(11-20) TaW<sub>2</sub>C<sub>3</sub> surface (space group P-6m2), 4.4 Å film
functional: DFT (r2SCAN)
DOS near E<sub>F</sub> (about ±0.2 eV): 0.648 states/eV per atom

(10-11) Sn<sub>4</sub>As<sub>3</sub> surface (space group R-3m), 7.0 Å film
functional: DFT (r2SCAN)
DOS near E<sub>F</sub> (about ±0.2 eV): 0.281 states/eV per atom

TaNbN<sub>2</sub> (space group P-6m2)
functional: DFT (r2SCAN)
DOS near E<sub>F</sub> (about ±0.2 eV): 0.050 states/eV per atom

Ti<sub>2</sub>CTe<sub>2</sub> (space group I4/mmm), freestanding sheet, 2 layers
functional: rev-vdW-DF2
DOS near E<sub>F</sub> (about ±0.2 eV): 0.820 states/eV per atom

(001) CoNiGeSi surface (space group P2<sub>1</sub>), 13.6 Å film
functional: DFT (PBE)
DOS near E<sub>F</sub> (about ±0.2 eV): 0.411 states/eV per atom

ThCo2As2 (space group P4/nmm)
functional: DFT (r2SCAN)
DOS near E<sub>F</sub> (about ±0.2 eV): 0.354 states/eV per atom
spin polarisation in the vicinity of the Fermi level: 6.46 %
max. atomic spin moment m<sub>s</sub>: 0.960 μ_B

(10-10) MoAl<sub>5</sub> surface (space group P6<sub>3</sub>22), 8.5 Å film
functional: DFT (r2SCAN)
DOS near E<sub>F</sub> (about ±0.2 eV): 0.483 states/eV per atom

LaMnAs, (100)-cut slab, about 8 Å thick (on the ordered crystal's own axes), with Y for the outermost La
functional: DFT (PBE)
DOS near E<sub>F</sub> (about ±0.2 eV): 0.876 states/eV per atom
spin polarisation in the vicinity of the Fermi level: -30.41 %
max. atomic spin moment m<sub>s</sub>: 2.123 μ_B

(111) fluorite-type CoSi<sub>2</sub> surface, 15.3 Å film
functional: DFT (LDA)
DOS near E<sub>F</sub> (about ±0.2 eV): 0.450 states/eV per atom

CoPd (space group R-3m)
functional: optB86b-vdW
DOS near E<sub>F</sub> (about ±0.2 eV): 1.200 states/eV per atom
Fermi velocity averaged over the Fermi surface: 3.285 10⁵ m/s
spin polarisation in the vicinity of the Fermi level: -76.77 %
max. atomic spin moment m<sub>s</sub>: 1.910 μ_B
experiment: Co0.5Pd0.5 (alloy, Fm-3m): ordered moment = 1.97 μB (for Co, magnetic diffuse neutron scattering)

(0001) rhombohedral V<sub>2</sub>O<sub>3</sub> surface, 9.6 Å film
functional: AM05
DOS near E<sub>F</sub> (about ±0.2 eV): 0.581 states/eV per atom
spin polarisation in the vicinity of the Fermi level: 52.29 %
max. atomic spin moment m<sub>s</sub>: 2.023 μ_B

IrNiCuAl<sub>3</sub> (space group P4mm)
functional: DFT (r2SCAN)
DOS near E<sub>F</sub> (about ±0.2 eV): 0.217 states/eV per atom

HfTiN2 (space group P4/mmm), (110) surface, 4.3 Å film
functional: DFT (PBE)
DOS near E<sub>F</sub> (about ±0.2 eV): 0.529 states/eV per atom

L12 La3In (space group Pm-3m), (111) surface, 8.8 Å film
functional: DFT (r2SCAN)
DOS near E<sub>F</sub> (about ±0.2 eV): 1.212 states/eV per atom

AuPdZn2 (space group Fm-3m), (110) surface, 6.6 Å film
functional: DFT (PBE)
DOS near E<sub>F</sub> (about ±0.2 eV): 0.371 states/eV per atom

(100) MgCu<sub>2</sub>SnSe<sub>4</sub> surface (space group C2/m), 19.0 Å film
functional: DFT (PBEsol)
DOS near E<sub>F</sub> (about ±0.2 eV): 0.324 states/eV per atom

C54 TiSi<sub>2</sub>
functional: revPBE
DOS near E<sub>F</sub> (about ±0.2 eV): 0.371 states/eV per atom

(111) alpha-Cr surface, 4.9 Å film
functional: LDA (VWN)
DOS near E<sub>F</sub> (about ±0.2 eV): 1.355 states/eV per atom

ZrRuP (space group Pnma), (010) surface, 7.7 Å film
functional: DFT (r2SCAN)
DOS near E<sub>F</sub> (about ±0.2 eV): 0.634 states/eV per atom

AgFeAs (space group P4/nmm)
functional: revPBE
remark: doubtful
DOS near E<sub>F</sub> (about ±0.2 eV): 0.453 states/eV per atom

SnCuO<sub>2</sub> (space group P4mm)
functional: DFT (LDA)
DOS near E<sub>F</sub> (about ±0.2 eV): 0.484 states/eV per atom
Fermi velocity averaged over the Fermi surface: 3.074 10⁵ m/s

(010) Ir<sub>3</sub>Rh surface (space group C2/m), 4.1 Å film
functional: DFT (LDA)
DOS near E<sub>F</sub> (about ±0.2 eV): 1.730 states/eV per atom

InSbTe<sub>3</sub> (space group R3m)
functional: r2SCAN+rVV10
remark: doubtful
DOS near E<sub>F</sub> (about ±0.2 eV): 0.111 states/eV per atom

Al, (111)-cut slab, about 9 Å thick, with In for the outermost Al
functional: DFT (PBEsol)
remark: doubtful
DOS near E<sub>F</sub> (about ±0.2 eV): 0.364 states/eV per atom

(110) VNiSi surface (space group F-43m), 9.6 Å film
functional: DFT (PBE)
remark: doubtful
DOS near E<sub>F</sub> (about ±0.2 eV): 0.724 states/eV per atom
spin polarisation in the vicinity of the Fermi level: 15.39 %

WMoN2 (space group P3m1), (11-20) surface, 8.7 Å film
functional: DFT (PBE)
DOS near E<sub>F</sub> (about ±0.2 eV): 0.559 states/eV per atom

(11-20) Hf<sub>2</sub>ZrCN surface (space group R3m), 8.1 Å film
functional: DFT (r2SCAN)
DOS near E<sub>F</sub> (about ±0.2 eV): 0.720 states/eV per atom

(110) Ag surface (space group Fm-3m), 11.7 Å film
functional: DFT (LDA)
DOS near E<sub>F</sub> (about ±0.2 eV): 0.336 states/eV per atom

(100) Pd<sub>3</sub>Fe surface (space group Pmmn), 4.4 Å film
functional: DFT (PBE)
DOS near E<sub>F</sub> (about ±0.2 eV): 0.970 states/eV per atom
spin polarisation in the vicinity of the Fermi level: -57.36 %
max. atomic spin moment m<sub>s</sub>: 3.385 μ_B

(110) CoTi surface (space group Pm-3m), 6.2 Å film
functional: DFT (PBEsol)
remark: doubtful
DOS near E<sub>F</sub> (about ±0.2 eV): 0.769 states/eV per atom

(010) TiSi surface (space group Cmmm), 8.3 Å film
functional: LDA (VWN)
DOS near E<sub>F</sub> (about ±0.2 eV): 0.862 states/eV per atom

TiAu4 (space group I4/m)
functional: WC
remark: doubtful
DOS near E<sub>F</sub> (about ±0.2 eV): 0.477 states/eV per atom